Simulation summary

DFT-LDA predicts that an I dopant on a Se site in rock-salt PbSe in Fm$\bar{3}$m (dopant: I, 6.25%) has a unit-cell parameter a of 6.068 Å, a mean dopant-site bond length (CN = 6) of 3.202 Å and a change in cell volume per atom of 1.872 %.
r2SCAN meta-GGA predicts that orthorhombic ZnSb has a unit-cell parameter a of 6.220 Å, a unit cell dimension b of 7.733 Å and a c-axis lattice parameter of 8.133 Å. Experimentally, ZnSb (Pbca) has a = 6.205, b = 7.746, c = 8.103 Å (orthorhombic ZnSb, 300 K, powder XRD, on the paper's own axes).
DFT-LDA predicts that Cs$_{2}$AgYF$_{6}$ in Fm$\bar{3}$m has a unit-cell parameter a of 8.972 Å.
DFT (PBE) predicts that a film, in (001) orientation, of TiSi (approximately 10 Å thick) has a unit-cell parameter a of 3.647 Å, a unit cell dimension b of 6.533 Å, an average nearest-neighbor distance of 2.468 Å and a separation of the outermost nuclei along the surface normal of 9.196 Å.
DFT (PBE) gives Ga substituting for Si (8-fold site) in PdNiSi2 in P21/m (25% Ga) a unit-cell parameter a of 5.575 Å, a unit cell dimension b of 3.284 Å, a c-axis lattice parameter of 6.095 Å, a mean dopant-site bond length (CN = 8) of 2.574 Å and a change in cell volume per atom of 1.888 %.
DFT (PBEsol) gives SnC in P63mc a unit-cell parameter a of 3.556 Å and a c-axis lattice parameter of 11.63 Å.
DFT (PBEsol) gives a Cl dopant on a Se site (site 3 of 3) in a sheet of Ta$_{2}$PdSe$_{6}$ (dopant: Cl, 16.7%) a unit-cell parameter a of 3.289 Å, a unit cell dimension b of 18.71 Å, a separation of the outermost nuclei along the surface normal of 3.918 Å, a mean dopant-site bond length (CN = 3) of 2.648 Å and a relative change in area per atom of -1.945 %.
DFT (PBE) gives a film, in (100) orientation, of CsCNS (approximately 8 Å thick) a unit-cell parameter a of 6.573 Å, a unit cell dimension b of 8.503 Å, an average nearest-neighbor distance of 1.806 Å and a separation of the outermost nuclei along the surface normal of 7.537 Å.
DFT (PBEsol) predicts that O substituting for N (site 2 of 3) in Ga2NAs in P3m1 (16.7% O) has a unit-cell parameter a of 3.614 Å, a c-axis lattice parameter of 17.89 Å, a mean dopant-site bond length (CN = 4) of 2.094 Å and a change in cell volume per atom of 1.497 %.
DFT (PBEsol) predicts that an In dopant on a Pb site in Pb$_{2}$ZrTiO$_{6}$ in Pmm2 (1/8 substitution) has a unit-cell parameter a of 4.001 Å, a unit cell dimension b of 7.918 Å, a c-axis lattice parameter of 4.284 Å, a mean dopant-site bond length (CN = 8) of 2.639 Å and a change in cell volume per atom of -0.107 %.
DFT (PBE) gives Ti$_{3}$CN$_{2}$ in P2$_{1}$/m a unit-cell parameter a of 5.244 Å, a unit cell dimension b of 3.023 Å, a c-axis lattice parameter of 7.406 Å, a ρ$_{calc}$ of 5.195 g cm⁻³, an average nearest-neighbor distance of 2.123 Å and a β angle of the conventional unit cell of 90.00 °.
DFT (PBE) predicts that Al$_{2}$PAs in Cm has a unit-cell parameter a of 6.884 Å, a unit cell dimension b of 11.93 Å, a c-axis lattice parameter of 6.882 Å, a ρ$_{calc}$ of 2.989 g cm⁻³, an average nearest-neighbor distance of 2.411 Å and a β angle of the conventional unit cell of 109.4 °.
DFT (PBEsol) gives Sb substituting for As in TaAs in I41md (1 in 18) a unit-cell parameter a of 3.446 Å, a c-axis lattice parameter of 11.65 Å, a mean dopant-site bond length (CN = 6) of 2.702 Å and a change in cell volume per atom of 1.108 %.
DFT (PBE) predicts that Na$_{4}$MgTe$_{2}$Cl$_{2}$ in I4/mmm has a unit-cell parameter a of 5.886 Å, a c-axis lattice parameter of 13.66 Å, a ρ$_{calc}$ of 3.105 g cm⁻³, an average nearest-neighbor distance of 2.793 Å and an average distance d$_{avg}$ from Cl to the 6 nearest atoms of 2.908 Å.
DFT (PBEsol) gives a freestanding sheet of Zr$_{2}$S$_{3}$Se a unit-cell parameter a of 3.653 Å, a unit cell dimension b of 6.326 Å, an average nearest-neighbor distance of 2.562 Å, a separation of the outermost nuclei along the surface normal of 3.068 Å and an average distance d$_{avg}$ from Se to the 3 nearest atoms of 2.680 Å.
PBE+D3(BJ) gives GaSbSe$_{2}$Te in R3m a unit-cell parameter a of 3.967 Å, a c-axis lattice parameter of 27.83 Å, a ρ$_{calc}$ of 6.264 g cm⁻³, an average nearest-neighbor distance of 2.733 Å and a mean spacing of neighbouring layers of 9.278 Å.
DFT (PBEsol) gives Sr2TiMoO6 in #87 a unit-cell parameter a of 5.546 Å and a c-axis lattice parameter of 7.838 Å.
DFT (PBE) predicts that As substituting for Si in Cr3Si in Pm-3n (12.5% As) has a unit-cell parameter a of 4.521 Å, a mean dopant-site bond length (CN = 12) of 2.551 Å and a change in cell volume per atom of 0.600 %.
DFT-LDA predicts that In substituting for Mo in WMoC2 in P-3m1 (11.1% In) has a unit-cell parameter a of 2.898 Å, a c-axis lattice parameter of 5.643 Å, a mean dopant-site bond length (CN = 6) of 2.302 Å and a change in cell volume per atom of 1.531 %.
DFT (PBEsol) predicts that Sn$_{5}$SiGe$_{6}$ in P3m1 has a unit-cell parameter a of 4.262 Å and a c-axis lattice parameter of 20.84 Å.
DFT (PBEsol) predicts that Ti$_{2}$Nb$_{2}$CN$_{3}$ in I4/mmm has a unit-cell parameter a of 4.330 Å and a c-axis lattice parameter of 8.616 Å.
r2SCAN meta-GGA predicts that a Sb dopant on a Pb site (site 1 of 6) in Pb$_{2}$SeTe in Pm (1/12 substitution) has a unit-cell parameter a of 7.777 Å, a unit cell dimension b of 4.518 Å, a c-axis lattice parameter of 10.97 Å, a mean dopant-site bond length (CN = 6) of 3.053 Å and a change in cell volume per atom of -0.338 %.
r2SCAN meta-GGA gives InAlSbAs in P3m1 a unit-cell parameter a of 4.316 Å and a c-axis lattice parameter of 21.49 Å.
DFT (PBEsol) predicts that B2 IrAl has a unit-cell parameter a of 2.990 Å, a ρ$_{calc}$ of 13.61 g cm⁻³, an average nearest-neighbor distance of 2.590 Å and an average distance d$_{avg}$ from Al to the 8 nearest atoms of 2.590 Å. Experimentally, it has a = 2.977 Å (B2) and a density of 13.709 g/cm³ (X-ray).
DFT (PBEsol) predicts that alpha-ZrSi in Pnma has a unit-cell parameter a of 6.949 Å, a unit cell dimension b of 3.774 Å, a c-axis lattice parameter of 5.280 Å, a ρ$_{calc}$ of 5.723 g cm⁻³, an average nearest-neighbor distance of 2.589 Å and a shortest interatomic distance of 2.458 Å. In experiments on it, a = 6.993, b = 3.784, c = 5.3 Å (powder, Debye-Scherrer XRD, on the paper's own axes) and the density is 5.65 g/cm³ (FeB type, x-ray).
DFT (PBE) gives GaP in I$\bar{4}$m2 ((001) biaxial strain, ε$_{∥}$ = +1.2%) a unit-cell parameter a of 3.938 Å and a c-axis lattice parameter of 5.451 Å.
r2SCAN meta-GGA gives Cl substituting for Te (site 3 of 3) in a sheet of Sb4Se3Te3 (1 in 6) a unit-cell parameter a of 4.132 Å, a unit cell dimension b of 7.351 Å, a separation of the outermost nuclei along the surface normal of 7.084 Å and a relative change in area per atom of 1.158 %.
DFT (PBEsol) gives MgZnO$_{2}$ in P3m1 ((0001) biaxial strain, ε$_{∥}$ = +2%) a unit-cell parameter a of 3.333 Å and a c-axis lattice parameter of 4.984 Å.
r²SCAN+D3(BJ) predicts that a P dopant on a Se site (site 7 of 8) in Ta$_{3}$MoSe$_{8}$ in Cm (dopant: P, 6.25%) has a unit-cell parameter a of 25.64 Å, a unit cell dimension b of 3.420 Å, a c-axis lattice parameter of 5.919 Å, a mean dopant-site bond length (CN = 3) of 2.432 Å and a change in cell volume per atom of -0.405 %.
DFT (PBEsol) predicts that an As dopant on a Si site (10-fold site) in CoNiSi$_{4}$ in R$\bar{3}$m (1/16 substitution) has a unit-cell parameter a of 3.792 Å, a c-axis lattice parameter of 18.57 Å, a mean dopant-site bond length (CN = 10) of 2.562 Å and a change in cell volume per atom of 1.591 %.
DFT (PBEsol) gives Mn6InGaC2 in Fm-3m a unit-cell parameter a of 7.621 Å.
DFT (PBEsol) predicts that Sn$_{3}$GeO$_{8}$ in Pmmm has a unit-cell parameter a of 3.133 Å, a unit cell dimension b of 6.599 Å and a c-axis lattice parameter of 6.662 Å.